Benchmark for C31H19N3 (Cc)

Volume
- calculated, rVV10: 9.947 Å³/atom
- measured: 10.31 Å³/atom (102 K, diffraction)